PF₃ in P6₃ (at a pressure of 1 GPa) was studied in rev-vdW-DF2, where its length of lattice vector a equals 5.533 Å, its cell parameter along the c axis equals 4.760 Å, its crystal density equals 2.315 g/cm³, its mean nearest-neighbour distance equals 1.610 Å, its minimum distance from P to its nearest neighbors equals 1.610 Å and its longest P–X distance (X = first-shell neighbor) equals 1.610 Å. Zn2GeO4 in R-3 (-3% uniaxial strain along [0001]) was studied in rigid-ion Morse (force field), where its V/N equals 13.1 Å^3/atom. When unstrained Zn2GeO4 (R-3) is measured, the volume is 13.41 Å³/atom (diffraction). Within r²SCAN, Mn₂Fe₃Pt₂Ni in Pmm2 (at a pressure of 3 GPa) (remark: not the ground state) is found to have a longest Fe–X distance (X = first-shell neighbor) of 2.838 Å and a volume change of -1.772 %. PbGa₂Te₄ in Cccm was studied in PET-OMat-S (machine-learned potential), where its formation energy per atom equals -0.34 eV atom⁻¹. Li10SnP2S12 in P42mc was studied in r2SCAN+SOC, where its orientationally averaged effective hole mass (harmonic average) equals 2.887 m_e. Within PBE0, ordered Cd₀.₇₅Hg₀.₂₅Se in Pm ((100) plane strained biaxially by -2.4%) is found to have a computed bandgap energy of 1.72 eV. Within rev-vdW-DF2, ordered Mg₀.₂₅Cd₀.₅Zn₀.₂₅O in Pmm2 is found to have a computed bandgap energy of 0.00 eV. Within r²SCAN, ZnCu₂SiTe₃S in Pc is found to have a formation energy per atom of -0.31 eV atom⁻¹.